According to SevenNet-l3i5 (machine-learned potential), ordered PtSe0.25S0.75 (Pm-3m, No. 221) has a ΘD (elastic) of 188.1 K.
At the r2SCAN+D3(BJ)-ATM level, neutral Va_Se (site 2 of 8) in ZrSn4S2Se8 (P1, No. 1) (supercell of 30 atoms) shows a theoretical largest gap near EF of 0.569 eV and a theoretical highest occupied to lowest unoccupied eigenvalue gap of 0.569 eV.
At the MACE-MPA-0+D3(BJ) (machine-learned potential) level, ordered MgAl0.5Ga1.5Te4 (C2, No. 5) shows an aggregate shear-wave velocity VS of 1.801 km/s and a ΘD (elastic) of 189.2 K.
At the TASK level, the (10-10) Fr2ThI6 surface (P-3m1, No. 164) (21.8-Å-thick slab) shows an ionization potential (IP) of 5.97 eV.
According to DFT-HSE06, the (010) ordered Mg0.2Cd0.4Zn0.4S surface (Cm, No. 8) (3.9-Å-thick slab) has a theoretical energy gap of 3.67 eV.
According to r2SCAN+D3(BJ)-ATM, Ti2WB2 (P4/mbm, No. 127) has a formation energy per atom of -0.71 eV per atom.
At the HSEsol level, ordered ZnSn0.5Ge0.5As2 (I-4, No. 82) shows a theoretical energy gap of 0.75 eV.
At the DFT-PBEsol level, K5AuI4 (I4/mmm, No. 139) shows a formation energy per atom of -1.30 eV per atom.
At the DFT-HSE06 level, a neutral Sb-on-In antisite (next to 4 Sb) in In2Al2AsSb3 (P3m1) (32-atom cell, from the pure elements) (remark: doubtful: it includes the strain energy of another functional's geometry) shows a defect formation enthalpy ΔHf of 1.73 eV.
According to DFT-HSE06, Ta2Fe3Ga (P63/mmc) has an electronic density of states near the Fermi level (within about 0.4 eV) of 0.618 states/eV per atom, an electron spin polarization in an energy window around EF of 34.03 % and a maximum spin magnetic moment on a single atom of 2.721 Bohr magnetons.
At the DFT-HSE06 level, W_Ca in CaYPd4In2 (P-6m2, No. 187) (1-in-4 replacement) shows an energy of substitution of 4.40 eV.
According to SevenNet-0 (machine-learned potential), Co5Ag3 (Imm2, No. 44) (remark: without LO-TO splitting) has a maximum zone-center phonon frequency (no LO-TO splitting) of 223 cm-1.
At the DFT-r2SCAN level, FePt8 (I4/mmm, No. 139) shows a formation energy per atom of -0.17 eV per atom.
At the vdW-DF-C09 level, Rh_Se (site 1 of 2) in epsilon-InSe (P-6m2, No. 187) (1-in-16 replacement) shows a theoretical largest gap near EF of 0.566 eV and a theoretical highest occupied to lowest unoccupied eigenvalue gap of 0.000 eV. In experiments on undoped InSe (P-6m2), the band gap is 1.31 eV (4 K, near-band-edge photoluminescence peak).
According to v2-sregTM, Mg substituting for Si in YSi2 (P6/mmm) (1 in 16) has an electronic density of states near the Fermi level (within about 0.4 eV) of 0.470 states/eV per atom.
At the PET-OMat-S (machine-learned potential) level, InGa2YSc2N6 (Amm2) (remark: doubtful: the cell and its end members may not have kept one structure) shows an alloy formation enthalpy from the Amm2 parent compounds InGa2Sc3N6 and InGa2Y3N6 of 10.84 meV/atom.
At the PET-OMAD-S (machine-learned potential) level, the (100) surface of Ba2As (I4/mmm) (9.8 Å film) shows a specific surface energy of 0.19 J m-2.
At the rVV10 level, Zr4Te5S3 (Cm) shows a volume of 28.9 Å³ per atom.
At the DFT-PBEsol level, a free-standing 2D crystal of ordered Hf0.5Ti0.5SSe (remark: doubtful) shows an electron affinity (EA) of 5.50 eV.
At the DFT-r2SCAN level, Pd_Ni (site 1 of 3) in Fe4PtNi3 (P4/mmm, No. 123) (1-in-12 replacement) shows a unit-cell edge length a of 3.642 Å, a c-axis lattice parameter of 7.269 Å, a doped-site bond distance d_avg, averaged over the 12 nearest neighbours of 2.591 Å and a per-atom volume change ΔV/V0 of 1.396 %.
At the vdW-DF-cx level, Bi_Te (site 1 of 2) in MgCu2SiSTe3 (Cm, No. 8) (1-in-12 replacement) (remark: doubtful: it includes the strain energy of another functional's geometry) shows an energy of substitution of 1.45 eV.
At the DFT (LDA) level, In_Sn in Cu2HgSnSe2Te2 (C2, No. 5) (dopant: In, 25%) shows an electronic density of states near the Fermi level (within about 0.4 eV) of 0.295 states/eV per atom.
According to AM05, Hf substituting for Y in Y2RuNi (P4/mmm) (1 in 16) (remark: doubtful: it includes the strain energy of another functional's geometry) has an energy of substitution of -0.60 eV.
According to DFT-r2SCAN, Cd substituting for Au (next to 4 Ag, 2 Au and 6 Zn) in Au5Ag2Zn5 (C2/m) (1 in 15) has a unit-cell edge length a of 12.25 Å, a cell length b of 3.832 Å, a c-axis lattice parameter of 9.291 Å, a doped-site bond distance d_avg, averaged over the 12 nearest neighbours of 2.860 Å and a per-atom volume change ΔV/V0 of 0.404 %.